{"compound": "CoGeMnRh", "space_group": "No. 216", "system": "under uniaxial strain of +2% in the [111] direction", "method": "HSE06", "computed band-gap energy [eV]": 0.0}
{"compound": "C₆H₂₂Br₄N₂Sn", "space_group": "No. 2", "system": "external pressure of 2 GPa", "method": "HSE06+D3(BJ)", "computed band-gap energy [eV]": 5.3}
{"compound": "Mg₂N₄TaZr", "space_group": "No. 74", "system": "Imma configuration, 46% heteroatomic pairs", "method": "HSEsol+SOC", "computed band-gap energy [eV]": 0.0}
{"compound": "As4Te3S3", "space_group": "Cm", "system": "-1.2% biaxial strain in the (001) plane", "method": "rev-vdW-DF2", "computed band-gap energy [eV]": 0.8}
{"compound": "Hf3GaC", "space_group": "Pm-3m", "method": "MS-B86bl", "computed band-gap energy [eV]": 0.0}
{"compound": "BaLaPSe", "space_group": "No. 160", "method": "mTASK", "computed band-gap energy [eV]": 2.2}
{"compound": "ordered SrZr₀.₅Ti₀.₅O₃", "space_group": "No. 123", "system": "fixed Ca₂ZrTiO₆ cell", "method": "AM05+U", "computed band-gap energy [eV]": 2.2}
{"compound": "ScNb2Al4", "space_group": "I4/mmm", "system": "on the lattice of LuNb2Al4", "method": "PBEsol", "computed band-gap energy [eV]": 0.0}
{"compound": "AlBa₂NbO₆", "space_group": "No. 225", "method": "HSE06", "computed band-gap energy [eV]": 4.6}
{"compound": "CN₂Nb₂Ta", "space_group": "No. 156", "system": "fixed TaW₂CN₂ cell", "method": "PBEsol", "computed band-gap energy [eV]": 0.0}
{"compound": "ordered HfPtS₁.₅Se₂.₅", "space_group": "No. 156", "method": "r2SCANh", "computed band-gap energy [eV]": 1.0}
{"compound": "Ba3CaHf2Se8", "space_group": "P-3m1", "method": "TPSS", "computed band-gap energy [eV]": 1.9}
{"compound": "Fe₃GaPt₄", "space_group": "No. 47", "method": "PBEsol", "computed band-gap energy [eV]": 0.0}
{"compound": "PtCu5Al4", "space_group": "P3m1", "system": "-2.4% biaxial strain in the (0001) plane", "method": "HSE06", "computed band-gap energy [eV]": 0.0}
{"compound": "CrPS3", "space_group": "C2/m", "method": "rev-vdW-DF2", "computed band-gap energy [eV]": 0.0}
{"compound": "BaNb₂O₆", "space_group": "No. 51", "system": "(010)-plane biaxial strain: +1.6%", "method": "TPSSh", "computed band-gap energy [eV]": 2.7, "expt.": "unstrained BaNb2O6 (C2221): band gap 3.77 eV (powder, diffuse reflectance)"}
{"compound": "MnNi₃Pt", "space_group": "No. 107", "method": "HSE06", "remark": "not the ground state", "computed band-gap energy [eV]": 0.0}
{"compound": "ordered PbS₀.₂₅Se₀.₅Te₀.₂₅", "space_group": "No. 121", "system": "fixed Hg₄SSe₂Te cell", "method": "PBEsol", "computed band-gap energy [eV]": 0.0}
{"compound": "GaS₄V₂", "space_group": "No. 141", "system": "+2% axial strain along [110] at fixed cross-section", "method": "HSE06", "remark": "doubtful: the run may have ended in a false, metastable or unconverged electronic or spin state", "computed band-gap energy [eV]": 0.0}
{"compound": "ordered In₀.₈₇₅Ga₀.₁₂₅As₀.₅Sb₀.₅", "space_group": "No. 6", "method": "r2SCAN", "computed band-gap energy [eV]": 0.0}
{"compound": "F₆MnSr₂", "space_group": "No. 64", "system": "fixed Sr₂CuF₆ cell", "method": "HSE06", "computed band-gap energy [eV]": 5.1}
{"compound": "Se₂Sr₂Te", "space_group": "No. 139", "system": "external pressure of 4 GPa", "method": "AM05", "computed band-gap energy [eV]": 0.8}
{"compound": "Ca₂O₆RuZn", "space_group": "No. 87", "method": "r2SCAN+D3(BJ)-ATM", "computed band-gap energy [eV]": 0.0}
{"compound": "tetragonal GeO₂", "method": "B3PW91", "computed band-gap energy [eV]": 3.5, "expt.": "band gap 4.68 eV (rutile, 10 K, optical absorption)"}
{"compound": "C₁₂H₂₈NiP₂Se₄", "space_group": "No. 14", "method": "rVV10", "computed band-gap energy [eV]": 0.8}
{"compound": "Re2Ir3Zn", "space_group": "P4/mmm", "method": "HLE17", "computed band-gap energy [eV]": 0.0}
{"compound": "C₁₁H₇N", "space_group": "No. 4", "method": "rVV10", "computed band-gap energy [eV]": 2.5}
{"compound": "ordered Sb₁.₅PAs₁.₅Ga", "space_group": "No. 8", "method": "LDA", "computed band-gap energy [eV]": 0.0}
{"compound": "Li₃O₄V", "space_group": "No. 217", "method": "DD-RSH-CAM", "computed band-gap energy [eV]": 5.8, "expt.": "Li3O4V (Pmn21): optical gap 3.87 eV (single crystal, UV-visible transmission edge)"}
{"compound": "Ag₂AlF₅", "space_group": "No. 71", "method": "HSE06", "computed band-gap energy [eV]": 3.5}
{"compound": "CoMn₅", "space_group": "No. 189", "method": "HSE06", "computed band-gap energy [eV]": 0.0}
{"compound": "Ca2BiI", "space_group": "P4/mmm", "system": "P2/m order with 67% unlike pairs", "method": "r2SCAN", "computed band-gap energy [eV]": 0.0}